DFT results

Compound, Symmetry, Theory, Result, measured
tetragonal YPd₁₄In, P4/mmm, DFT (r2SCAN), "CIE 1976 lightness 82; a* 2; CIE b* 4; CIE 1976 a,b chroma 4", -
monoclinic C₁₆H₁₄, C2/c, r2SCAN+rVV10, effective hole mass parallel to a 1.8 m_e; effective mass of holes in the b direction 13 m_e, -
hexagonal CaInSn, P6₃/mmc, DFT (r2SCAN), number of electrons in occupied 5p states per Sn atom 3.3; occupied Sn 5p band centre relative to EF -2.73 eV, -
rhombohedral Hf₂ZnN, R3̄m, DFT (r2SCAN), ρλ product along the least favorable axis 22.5 ×10⁻¹⁶ Ω m², -
rhombohedral CaSnSe₃, R3̄, r2SCAN+rVV10, hull distance 110 meV/atom; cohesive energy 3.85 eV per atom; theoretical density 4.81 g/cc; energy of formation including the spin-orbit interaction -1.087 eV per atom, -
monoclinic C₁₀H₁₀Br₄, P2₁/c, r2SCAN+rVV10, V/N 12.2 A^3/atom, "volume = 12.87 Å³/atom (298 K, diffraction)"
In2TaNb2S6, R32, r2SCAN+rVV10, Vzz at the In nucleus -3.61 ×10²¹ V/m²; asymmetry parameter of the electric field gradient at In 0.00; size of the In NMR quadrupolar coupling CQ 67.4 MHz; highest In NQR frequency 11.2 MHz; Vzz at the Ta nucleus -10.9 ×10²¹ V/m²; asymmetry parameter of the electric field gradient at Ta 0.00, -
monoclinic SrCrF₆, C2/m, hybrid DFT (HSE06), largest unsigned sphere-projected magnetic moment among chromium sites 1.63 μB, -
orthorhombic RbAsBr₄, Cmcm, r2SCAN+rVV10, V/N 33.7 A^3/atom, -
rhombohedral YSc(BO₃)₂, R3̄, DFT (r2SCAN), Vzz at the B nucleus 2.75 ×10²¹ V/m²; asymmetry parameter of the electric field gradient at B 0.00; size of the B NMR quadrupolar coupling CQ 2.69 MHz; highest B NQR frequency 1.35 MHz; Vzz at the O nucleus -5.56 ×10²¹ V/m²; asymmetry parameter of the electric field gradient at O 0.92, -
tetragonal KNaGdTaO₅, P4/nmm, DFT (r2SCAN), in-plane (ab) hole effective mass 0.94 m_e, -
C22H24Cl2Cu2F2N4O12, P-1, r2SCAN+rVV10 shifted to the HSE06 gap, energy at which direct absorption first reaches 1 per micrometre 3.15 eV; calculated excess of the optical onset over the energy gap 0.00 eV; energy at which direct absorption first reaches 10 per micrometre 3.15 eV; direct optical absorption coefficient α at λ = 589 nm 0.00 per μm; ideal PCE at 0.5 μm absorber thickness (direct transitions only) 2.0 %, -
monoclinic CeFe₂TiO₆, P2₁/c, r2SCAN+U, number of electrons in occupied 5d states per Ce atom 1.4; VBM-referenced center of mass of the occupied Ce 5d partial DOS -4.49 eV; number of electrons in occupied 4f states per Ce atom 0.9; VBM-referenced center of mass of the occupied Ce 4f partial DOS -2.43 eV; number of electrons in occupied 3d states per Fe atom 6.1; VBM-referenced center of mass of the occupied Fe 3d partial DOS -3.54 eV, -
HfRuC, P-62m, DFT (r2SCAN), average net Bader charge per Hf atom 1.83 e; average net Bader charge per Ru atom -0.38 e; average net Bader charge per C atom -1.46 e, -
rhombohedral CaEuPBr, R3m, r2SCAN+rVV10, average net Bader charge per Ca atom 1.46 e; average net Bader charge per Eu atom 1.38 e; average net Bader charge per P atom -1.96 e; average net Bader charge per Br atom -0.88 e, -
monoclinic C₂H₆CuISe, P2₁/c, r2SCAN+rVV10, Vzz at the I nucleus 28.9 ×10²¹ V/m²; asymmetry parameter of the electric field gradient at I 0.71; size of the I NMR quadrupolar coupling CQ 480 MHz; highest I NQR frequency 133 MHz, -